Simulation summary

* Mo3S4Se2, nanosheet, in-plane ε_xx = ε_yy = -1%: DFT (r2SCAN) (remark: doubtful) electron affinity (EA) 4.40 eV
* FeAl2O4 in Fd-3m, -1% uniaxial strain along [110]: MACE-MPA-0 (machine-learned potential) energy relative to the unstrained structure 0.612 meV/atom, axial stress under uniaxial loading (tensile positive) -1.970 GPa
* thortveitite-type indium germanate in C2/m, P = 6 GPa: DFT (PBEsol) conduction-band effective mass 0.25 m₀
* NiGeC in F-43m, at the lattice parameters of NiSiC: DFT (PBEsol) lowest Γ-point phonon frequency excluding acoustic modes (imaginary reported as negative) 215.2 cm-1
* AgCrO2 in P2/m: DFT (PBEsol) atomic volume 11.5 Å³/atom [lab value: AgCrO2 (R-3m): volume 11.90 Å³/atom (diffraction)]
* Si3Sb4 in P63/m: PET-OMat-S (machine-learned potential) atomic volume 33.0 Å³/atom
* ScTlF4 in P4/mmm: DFT-LDA conduction-band effective mass 0.58 m₀
* Ni3O2F4 in Pmn21: DFT (r2SCAN) (remark: not the ground state) total magnetic moment per atom 0.89 μB per atom